Computed values

Formula; Symmetry; System; Functional; Remark; Average volume per atom [Å3/atom]; lab value
tetragonal Bi2 Mg2 Na1 Rb1; P4mm; -; SG4; -; 33; -
tetragonal Cs2 F5 Mo1; P4/mmm; ε_biax = +0.75% in the (001) plane; r2SCAN; not the ground state; 23; -
In2BiSb; P-4m2; -; LDA; -; 35; -
tetragonal Mg1 Pd1 Pt4 Sb1; P4/mmm; -; MS-B86bl; -; 17; -
BaZn4La; F-43m; -; BEEF-vdW; -; 24; -
tetragonal Ba1 Mg1 Te2; P4/mmm; -; LDA; -; 34; -
monoclinic As1 N1 O1; Cc; -; N12; -; 15; -
Cs2AuCl; Cmcm; +2.4% biaxial strain in the (001) plane; HSE06; -; 45; -
MoRh3Al2; P4/mmm; -; PBEsol; -; 13; -
tetragonal P1 Pt3 Y1; I4mm; -; PBEsol; -; 17; -
triclinic As10 P2 Ru3; P-1; -; PBEsol; -; 18; -
tetragonal Ge1 Si2; I4_1/amd; -; GFN1-xTB (tight binding); -; 23; -
tetragonal In5 La1 Ru1; P4/mmm; -; WC; -; 24; -
trigonal ordered TiS1.25Te0.75; P3m1; uniaxial strain ε = +2.4% along [11-20]; rVV10; -; 23; -
rhombohedral Cd1 Pb3 Se3 Te1; R3m; -; PET-MAD-S 1.6 (machine-learned potential); -; 33; -
rhombohedral Al1 B4 N4 P1; R3m; -; BEEF-vdW; -; 8; -
tetragonal Cu5 In1 P1; P4/mmm; -; PET-OMat-S (machine-learned potential); -; 14; -
monoclinic Ag6 In1; C2/m; -; HSE06; -; 18; -
BaSr2MgSi2O8; P-3m1; -; CAM-B3LYP; -; 13; -
rhombohedral ordered In0.4Al0.6N; R-3m; -; PET-OMat-S (machine-learned potential); -; 10; -
monoclinic As3 Au4 Ba2 Ca2 P1; Cm; at 1 gigapascals; GAM; -; 26; -
CrN2; P-6m2; -; WC; -; 8; -
monoclinic Nb1 Si6 Ta1 V1; P2; -; HSE06; -; 14; -
Ti5NbN6; P-3m1; -; r2SCAN; -; 10; -
monoclinic Mo1 S1 Te1; Cm; uniaxial strain ε = -3% along [010]; r²SCAN+D3(BJ); -; 22; -
rhombohedral S6 Se1 Zn7; R3m; -; r²SCAN+D3(BJ); -; 20; -
cubic Nb1 Rh4 Sc1; F-43m; -; r2SCAN; -; 16; -
Cd2GeS4; I-4; -; PET-MAD-S 1.6 (machine-learned potential); -; 24; -
monoclinic ordered Ba0.5Sr0.5O4; C2; -; r2SCAN; -; 13; -
trigonal Hf1 Mn1 N2; P3m1; -; PBEsol; -; 11; -
MgV2O6; C2/m; -; HISS+SOC; -; 13; volume 11.28 Å³/atom (diffraction)
rhombohedral Cr3 Mo1 Nb2; R-3m; ε_biax = -1% in the (0001) plane; PET-OMat-S (machine-learned potential); -; 15; -